We ran DFT (PBEsol) on KYIn2Br6 in R3, #146 and found that its elastic modulus C13 is 10.86 GPa, its elastic modulus C33 is 11.49 GPa, its elastic modulus C44 is 5.04 GPa, its Poisson's ratio (Voigt–Reuss–Hill average) is 0.394, its speed of sound (longitudinal, polycrystalline) is 2.143 km s⁻¹ and its aggregate shear-wave velocity VS is 0.896 km s⁻¹.
When Na2CdSnS4 in I-4, #82 ([110], [001] shear strain component = +3.38%) is calculated with HSE06 hybrid DFT, the theoretical bandgap energy is 3.0 eV.
When Ti10CdIn in C2/m is calculated with optB88-vdW, the DOS within ~0.4 eV of EF is 1.394 states/eV per atom.
We ran DFT (PBEsol) on BaNiRhGe2 in I-4m2, #119 and found that its compression modulus is 68 GPa.
When Ti2N2S in I4/mmm, #139 (fixed Hf2N2S cell) is calculated with r2SCAN meta-GGA (remark: doubtful), the softest optical mode frequency at q = 0 (negative if unstable) is -198.1 1/cm.
We ran BLYP on TiNb2Si2 in P4/mbm, #127 and found that its cell volume per atom is 16 Å³ per atom.
When Li2In2S3Se in C2, #5 is calculated with r2SCAN+D3(BJ)-ATM (remark: doubtful: it includes the strain energy of another functional's geometry), the formation enthalpy is -1.2 eV/atom.
We ran r2SCAN meta-GGA on Cu2Ag in Fd-3m, #227 (remark: doubtful: the average over energy may be far from the value at the Fermi level itself, and can even change the other way) and found that its DOS within ~0.2 eV of EF is 0.305 states/eV per atom.
When AgLi4NBr2 in R-3m is calculated with DFT (PBEsol), the reciprocal of the direction-averaged inverse hole effective mass is 0.831 m0, the isotropic shear modulus μ (Hill approximation) is 17.01 GPa, the VRH Young's modulus is 44.91 GPa, the elastic modulus C11 is 65.08 GPa and the elastic modulus C12 is 29.10 GPa.
We ran r2SCAN meta-GGA on InGa4AsP4 in R3m, #160 and found that its formation enthalpy is -0.5 eV/atom.
When Rh3Cd in P63/mmc is calculated with HSE06 hybrid DFT, the isotropic shear modulus μ (Hill approximation) is 77.77 GPa, the VRH Young's modulus is 206.5 GPa, the elastic modulus C11 is 309.4 GPa, the elastic modulus C12 is 163.0 GPa, the elastic modulus C13 is 117.5 GPa and the elastic modulus C33 is 386.0 GPa.
When Cu5Sn in R32, #155 is calculated with HSE06 hybrid DFT, the cell volume per atom is 14 Å³ per atom.
When Ag2CuIn in I4/mmm, #139 is calculated with r2SCAN+rVV10, the formation enthalpy is 0.0 eV/atom.
We ran N12 on Al4SiO8 in C2/m, #12 and found that its average electron effective mass is 0.44 m0.
When Mg2Zn3S3Se2 in R3m is calculated with HSE06 hybrid DFT, the theoretical minimum direct band gap is 2.738 eV.
We ran SevenNet-0 (machine-learned potential) on Sc6TeSe12 in R-3 and found that its formation enthalpy is -1.3 eV/atom.
When Ga7As6N in I-4m2, #119 is calculated with DFT (PBEsol) (remark: without LO-TO splitting), the highest-frequency Γ mode without LO–TO splitting is 401 1/cm.
We ran mBEEF on CaCu2S2 in P-3m1, #164 and found that its formation enthalpy is -1.0 eV/atom.
When MgGa2Se2Te2 in P1, #1 is calculated with DFT (PBEsol), the theoretical minimum direct band gap is 1.542 eV.
When RhCu2Al2 in Cm, #8 is calculated with HSE06 hybrid DFT, the DOS within ~0.2 eV of EF is 0.244 states/eV per atom.
We ran MACE-MPA-0 (machine-learned potential) on iron digermanide in I4/mcm, #140 (under 9 GPa) and found that its cell volume per atom is 14 Å³ per atom.
When Au4PdSn3 in Pmm2, #25 is calculated with WC, the DOS within ~0.2 eV of EF is 0.422 states/eV per atom.
When HfZr3O2 in C2/m is calculated with DFT (PBEsol), the DOS within ~0.4 eV of EF is 0.475 states/eV per atom, the isotropic shear modulus μ (Hill approximation) is 104.8 GPa, the VRH Young's modulus is 261.1 GPa, the maximum phonon frequency at Γ (simulation cell) is 448.4 1/cm, the E_mix (ref. Zr2O and Hf2O, both Pnnm) is 0.834 meV per atom and the Poisson's ratio (Voigt–Reuss–Hill average) is 0.246.
When Sr2HfS4 in Pbam, #55 (uniaxially strained by +1% along [010], zero transverse strain) is calculated with r2SCAN meta-GGA, the average nearest-neighbor distance is 2.665 Å, the shortest S–X distance (X in the first shell) is 2.512 Å and the maximum first-shell bond length around sulfur is 2.638 Å.
When Y2FeZnC in P4/mmm, #123 is calculated with r2SCAN meta-GGA, the cell volume per atom is 18 Å³ per atom.
We ran HSE06 hybrid DFT on lead thiosilicate in Ama2, #40 and found that its crystallographic density Dx is 5.382 g/cm^3, its average nearest-neighbor distance is 2.340 Å, its a-axis lattice constant is 9.724 Å, its b is 9.981 Å, its c-axis lattice parameter is 7.258 Å and its Pb-site bond distance averaged over the first neighbor shell is 3.017 Å. In the lab, Pb2SiS4 (monoclinic, P21/c) shows a density of 5.44 g/cm³ (directly measured density).
We ran DFT (PBEsol) on Cd3HgTe4 in R3m, #160 (under 2 GPa) and found that its theoretical minimum direct band gap is 0.239 eV. As measured, Cd0.75Hg0.25Te (alloy, F-43m) has an optical gap of 1.03 eV (film, electrodeposited, annealed at 300 C, optical absorption).
When BaCu4P2 in R-3m, #166 is calculated with DFT (PBEsol), the theoretical bandgap energy is 0.0 eV.
When cupric oxide in P3m1, #156 is calculated with PET-OMat-S (machine-learned potential), the cell volume per atom is 12 Å³ per atom. Experimentally, CuO (C2/c) has a volume of 10.13 Å³/atom (diffraction).
When YHfRuAg in P4mm, #99 is calculated with DFT (PBEsol) (remark: without LO-TO splitting), the highest-frequency Γ mode without LO–TO splitting is 181 1/cm.
We ran r2SCAN meta-GGA on Sn4BN3 in Pm-3m and found that its formation enthalpy is 0.6 eV/atom.
We ran DFT (PBEsol) on Li2MgHgAs2 in P-4m2, #115 (remark: doubtful: the gap is so narrow that the bands may be crossed or inverted) and found that its theoretical bandgap energy is 0.1 eV.